DFT results

Crystal  Symmetry  Case  Functional  Remark  Result  measured
trigonal TaW2Mo2C5  P3m1  neutral missing tungsten atom (site 1 of 2), 40-atom cell, chemical potentials of the pure elements  r²SCAN  -  formation energy 6.0 eV  -
orthorhombic Cu2In2HfSnO8  Imm2  -  r²SCAN  -  density 7.222 g/cm³; mean distance to the nearest neighbour 2.044 Å; lattice constant a 6.139 Å; lattice constant b 6.395 Å; lattice constant c 9.158 Å; mean distance from Sn to its 4 nearest neighbours 2.036 Å  -
nitratine (NaNO3)  R-3c  Li substituting for Na, 1 in 8  GGA-PBEsol  -  substitution energy -0.1 eV  -
trigonal Zr3Mn8Al  P3m1  -  GGA-PBE  -  formation energy -0.2 eV/atom  -
tetragonal Co2ZrSi2  I4/mmm  neutral missing cobalt atom, 25-atom cell, chemical potentials of the pure elements  GGA-PBEsol  -  formation energy 1.6 eV  -
Ga2HfZrP4F2  Imm2  -  PET-MAD-S 1.6+D3(BJ) (machine-learned potential)  doubtful: the cell and its end members may not have kept one structure  energy of mixing from GaHfP2F and GaZrP2F in the P-6m2 structure 0.371 meV/atom  -
orthorhombic Si7C  Amm2  neutral missing silicon atom (site 2 of 5), 32-atom supercell, Si-rich conditions  PW91  doubtful: it includes the strain energy of another functional's geometry  formation energy 1.1 eV  -
monoclinic yttrium orthoniobate  P2/c  neutral yttrium on the niobium site, 24-atom cell, chemical potentials of the pure elements  SevenNet-0 (machine-learned potential)  -  formation energy 3.0 eV  -
rhombohedral ordered Cd0.5Zn0.5S  R3m  -  HSE03  -  computed smallest direct gap 2.173 eV  -
tetragonal ordered Hf0.25Zr0.75O2  P-42m  yttrium substituting for zirconium (site 1 of 2), 1 of 6 replaced  GGA-PBE  -  computed widest gap near the Fermi level 4.218 eV; computed gap between filled and empty levels 0.000 eV  -
ReO3-type aluminum trifluoride  -  neutral missing fluorine atom, 32-atom supercell, Al-rich conditions  MACE-MPA-0 (machine-learned potential)  -  formation energy 1.8 eV  -
tetragonal YSc2InN4  I-4m2  neutral missing scandium atom (site 1 of 2), -0.75% biaxial strain in the (001) plane, 40-atom supercell  LDA  doubtful: the moment doesn't fit the electron count, so bands are partly filled on this k-mesh  net spin moment of the cell 1.315 μB; largest spin moment on one atom 0.299 μB  -
rhombohedral Zr3Ge3N8  R-3m  -  GGA-PBEsol  -  bulk modulus 206 GPa  -
MgCdCr4Se8  F-43m  -  GGA-PBEsol  -  bulk modulus 74 GPa  -
trigonal WSSe  P-3m1  -  vdW-DF-cx  -  computed band gap 0.7 eV  WSSe (P3m1): optical gap = 1.89 eV (film, 1 layer, 4 K, reflectance contrast and photoluminescence)
rhombohedral NaCoOTe  R3m  (11-20)-oriented surface, film 9.8 angstroms in thickness  GGA-PBEsol  doubtful: the cells may differ in a second way, such as a distortion that only some of them made, so their differences needn't come from the stated change  net magnetic moment 0.5 μB/atom  -
orthorhombic Mg3B2O6  Pnnm  -  PW91  -  computed band gap 5.4 eV  -
tetragonal AGS  -  (110)-oriented surface, film 6.1 angstroms in thickness  r2SCAN+D4  -  ionization energy 6.2 eV  -
hexagonal Na3I2Br  P-6m2  (11-20)-oriented surface, film 4.3 angstroms in thickness  PBE+D3(BJ)  -  electron affinity 1.8 eV  -
AlSb  F-43m  (110) surface, 13.1 Å film  HSE06@PBE  -  electron affinity 4.0 eV  electron affinity = 3.65 eV (single crystal, (110) face, photoelectric threshold minus gap)
BiSbTe3  -  sheet, under +0.8% of biaxial strain in its plane  HSE  doubtful  ionization energy 5.5 eV  -
low cristobalite (silicon(IV) oxide)  -  (001)-oriented surface, film 6.9 angstroms in thickness  LDA  -  electron affinity 4.6 eV  SiO2 (amorphous): electron affinity = 0.9 eV (300 K, approximate)
monoclinic ordered Sb2S1.5Te1.5  Cm  2D slab, 1L  PBE+D3(BJ)  -  mean distance to the nearest neighbour 2.789 Å; height between the outermost atoms 7.292 Å; lattice constant a 4.050 Å; lattice constant b 6.969 Å  -
Pb6S5Se  P-3m1  (10-10) surface, 11.1 Å film  GGA-PBEsol  -  electron affinity 4.1 eV  -